{"compound": "tetragonal EuPb", "space_group": "P4/mmm, #123", "method": "r2SCAN+rVV10", "K_0 [GPa]": 42}
{"compound": "monoclinic Mn2O3(OH)", "space_group": "P2_1/m, #11", "method": "r2SCAN+U", "K_0 [GPa]": 142}
{"compound": "trigonal Na2ThF6", "space_group": "P321, #150", "method": "r2SCAN+rVV10", "K_0 [GPa]": 62}
{"compound": "Na3Ag2Au7", "space_group": "R-3m", "method": "DFT-r2SCAN", "K_0 [GPa]": 85}
{"compound": "orthorhombic copper germanium selenide", "method": "r2SCAN+rVV10", "K_0 [GPa]": 71}
{"compound": "ReTc2C", "space_group": "P-6m2", "method": "DFT-r2SCAN", "K_0 [GPa]": 372}
{"compound": "hexagonal MgCN2 (magnesium carbodiimide)", "space_group": "P6_3/mmc, #194", "method": "DFT-r2SCAN", "K_0 [GPa]": 106}
{"compound": "tetragonal EuIr4In2Ge4", "space_group": "I-42m, #121", "method": "DFT-r2SCAN", "K_0 [GPa]": 149}
{"compound": "rhombohedral EuMoCN", "space_group": "R3m, #160", "method": "DFT-PBE", "K_0 [GPa]": 189}
{"compound": "rhombohedral CeNiF6", "space_group": "R-3, #148", "method": "r2SCAN+U", "K_0 [GPa]": 13}
{"compound": "tetragonal Nb2Si", "space_group": "I4/mcm, #140", "method": "DFT-r2SCAN", "K_0 [GPa]": 200}
{"compound": "tetragonal EuMg2Si2", "space_group": "P4/mmm, #123", "method": "DFT-r2SCAN", "K_0 [GPa]": 58}
{"compound": "hexagonal ZrPdP", "space_group": "P6_3/mmc, #194", "method": "DFT-r2SCAN", "K_0 [GPa]": 164}
{"compound": "cubic Li2BeF4 (dilithium tetrafluoroberyllate)", "space_group": "Fd-3m, #227", "method": "DFT-PBE", "K_0 [GPa]": 75}
{"compound": "GdAu", "space_group": "Pmma", "method": "DFT-r2SCAN", "K_0 [GPa]": 86}
{"compound": "orthorhombic CeIrPtB2", "space_group": "Fdd2, #43", "method": "DFT-PBE", "K_0 [GPa]": 172}
{"compound": "cubic ArSi2O4", "space_group": "F-43m, #216", "method": "DFT-r2SCAN", "K_0 [GPa]": 160}
{"compound": "rhombohedral Ba2Ni3Pd12Ag2", "space_group": "R-3m, #166", "method": "DFT-r2SCAN", "K_0 [GPa]": 118}
{"compound": "orthorhombic CdSO4 (anhydrous cadmium sulfate)", "space_group": "Cmcm, #63", "method": "DFT-r2SCAN", "K_0 [GPa]": 63}
{"compound": "hexagonal LuIr2B", "space_group": "P6_222, #180", "method": "DFT-PBE", "K_0 [GPa]": 197}
{"compound": "hexagonal GdAuIn", "space_group": "P-62m, #189", "method": "DFT-r2SCAN", "K_0 [GPa]": 90}
{"compound": "LiPaO3", "space_group": "P63/mmc", "method": "DFT-r2SCAN", "K_0 [GPa]": 194}
{"compound": "calcite-type indium(III) borate", "experiment": "bulk modulus 158 GPa (synchrotron powder XRD in a diamond anvil cell at room temperature)", "method": "DFT-r2SCAN", "K_0 [GPa]": 174}
{"compound": "hexagonal Y3Pt2HgIn3", "space_group": "P-62m, #189", "method": "DFT-r2SCAN", "K_0 [GPa]": 95}